crystal & symmetry & case & theory & remark & result & lab value \\
\hline
Pd$_8$ZnIn$_2$ & - & slab model of the (110) surface, slab thickness of about 12 Å, indexed in the ordered cell, In atoms nearest the surface replaced with Tl & DFT-PBEsol & - & DOS within ~0.2 eV of E$_F$ 0.493 states/eV per atom & - \\
HfTa$_2$Nb$_2$(11$\bar{2}$0) slab & R$\bar{3}$m, rhombohedral & film 11.7 angstroms in thickness & BEEF-vdW & - & DOS within ~0.2 eV of E$_F$ 1.478 states/eV per atom & - \\
cadmium metasilicate (CdSiO$_3$) & R$\bar{3}$, rhombohedral & - & DFT-r2SCAN & - & formation enthalpy -2.2 eV/atom & CdSiO3 (phase not stated): formation enthalpy -283.9 kcal/mol (298 K) \\
MgIrP & P31m, trigonal & - & DFT-HSE06 & - & DOS within ~0.4 eV of E$_F$ 0.159 states/eV per atom & - \\
full-Heusler Co$_2$FeAl & - & - & LDA (VWN) & - & DOS within ~0.4 eV of E$_F$ 0.599 states/eV per atom; spin polarization near the Fermi level -25.01 %; maximum spin magnetic moment on a single atom 2.671 μB & CoFe0.5Al0.5 (Pm-3m): ordered moment 2.68 μB (film, 10 nm, for Fe, 300 K, XMCD sum rules) \\
Zr4N3O & Cmmm & - & DFT-HSE06 & - & calculated energy band gap 0.0 eV & - \\
TaNbInC & P$\bar{6}$m2, hexagonal & - & PET-OMat-S (machine-learned potential) & - & softest optical mode frequency at q = 0 (negative if unstable) 59.14 1/cm & - \\
IrRh$_2$Co$_4$ & C2/m, monoclinic & - & DFT (LDA) & - & magnetic moment 0.9 μ_B/atom & - \\
Pt$_3$Ni & Pmmm, orthorhombic & - & DFT-PBEsol & - & cell volume per atom 14 Å^3/atom & - \\
Ga$_7$Al$_3$(100) slab & C2/m, monoclinic & film 7.4 angstroms in thickness & DFT-PBEsol & - & calculated energy band gap 0.0 eV & - \\
Au4Sn2Bi3 & C2/m & (010) surface, 8.4 Å film & r²SCAN+D3(BJ) & - & DOS within ~0.2 eV of E$_F$ 0.436 states/eV per atom & - \\
bismuth tellurochloride (BiTeCl) & P6$_3$mc, hexagonal & 2D form, 1-layer-thick film & HSE06@PBE & - & calculated lowest direct bandgap 2.470 eV & bulk BiTeCl (polar hexagonal layered, P63mc): band gap 0.7 eV (optical spectroscopy) \\
B2 NiMn & Pm$\bar{3}$m, cubic & Al substitutional on Mn (Al$_{Mn}$), sublattice concentration 1/16 & PBEsol+DMFT & - & largest screened d-shell local moment in the paramagnetic phase 3.640 μB; largest instantaneous d-electron local moment 3.773 μB & - \\
Sc$_3$Co$_2$Si$_4$(010) slab & C2/m, monoclinic & film 3.9 angstroms in thickness & DFT-r2SCAN & - & specific surface energy 1.9 J/m^2 & - \\
VPd(100) slab & P4/nmm, tetragonal & film 13.8 angstroms in thickness & DFT-r2SCAN & doubtful: a missing or small moment may come from starting with too little spin, or none & specific surface energy 2.2 J/m^2 & - \\
InBP$_2$(11$\bar{2}$0) slab & P3m1, trigonal & film 5.4 angstroms in thickness & r²SCAN+SOC & - & ionization potential 5.0 eV & - \\
Au$_3$CuIn(001) slab & P2$_1$/c, monoclinic & film 4.2 angstroms in thickness & DFT-PBEsol & - & workfunction 4.8 eV & - \\
TaPdZn$_2$ & P4/mmm, tetragonal & neutral Pd on the Ta site (Pd$_{Ta}$), supercell size: 32 atoms & AM05 & - & DOS within ~0.4 eV of E$_F$ 0.484 states/eV per atom & - \\
Ge$_7$Si & P$\bar{4}$m2, tetragonal & neutral vacant Ge site (Va$_{Ge}$) (site 1 of 4), supercell size: 32 atoms & DFT-r2SCAN & - & average outward relaxation of the first-neighbor shell around the defect -0.219 Å; maximum change in position of a host atom 0.315 Å & - \\
Sc$_3$Ir$_2$Zn(101) slab & P4/mmm, tetragonal & film 9.1 angstroms in thickness & DFT-HSE06 & - & calculated energy band gap 0.0 eV & - \\
KCuH2 & I-42d & neutral K vacancy, 32-atom cell, from the pure elements & SevenNet-l3i5 (machine-learned potential) & - & formation energy -0.4 eV & - \\
CrFCl2 & Immm & Br substituting for Cl, 1 in 16 & r²SCAN+rVV10 & - & net spin magnetization integrated over the cell 0.000 μB; maximum spin magnetic moment on a single atom 2.527 μB & - \\
WSeTe & Pmmn, orthorhombic & neutral Se on the Te site (Se$_{Te}$), 24-atom host supercell, chemical potentials taken from the elemental phases & r²SCAN+rVV10 & - & formation energy -0.7 eV & - \\
Sc2ZrO & Cmmm & (100) surface, 9.5 Å film & DFT-HSE06 & - & workfunction 3.6 eV & - \\
Pb$_6$Sn$_2$TeS$_3$Se$_4$ & Cm, monoclinic & - & DFT-r2SCAN & doubtful & harmonic mean of the directional hole effective masses 0.165 m_e & - \\
KLiZnTe$_2$(100) slab & I$\bar{4}$m2, tetragonal & film 4.3 angstroms in thickness & DFT-PBEsol & - & ionization potential 4.6 eV & - \\
ScPd$_{12}$Sn$_3$ & P4/mmm, tetragonal & - & PBEsol+DMFT & - & largest screened d-shell local moment in the paramagnetic phase 0.006 μB; largest instantaneous d-electron local moment 0.656 μB & - \\
W3Ni2N & P4132 & P substituting for N, 1 in 4 & DFT-r2SCAN & - & DOS within ~0.4 eV of E$_F$ 0.585 states/eV per atom & - \\
6R-tantalum disulfide & - & - & PBEsol+D3(BJ) & - & DOS within ~0.4 eV of E$_F$ 0.482 states/eV per atom & - \\
Sc$_2$Ni$_6$Si(0001) slab & P$\bar{3}$m1, trigonal & film 10.6 angstroms in thickness & SG4 & - & workfunction 4.5 eV & - \\
K$_2$SnBr$_4$(110) slab & C2/m, monoclinic & film 8.1 angstroms in thickness & DFT-HSE06 & - & mean nearest-neighbour distance 2.917 Å; slab thickness d between the centres of the outermost atoms 7.237 Å; shortest interatomic contact 2.719 Å & - \\
monoclinic ferric arsenate(001) slab & - & film 11.0 angstroms in thickness & r²SCAN+rVV10 & not the ground state & CBM depth below vacuum 6.2 eV & - \\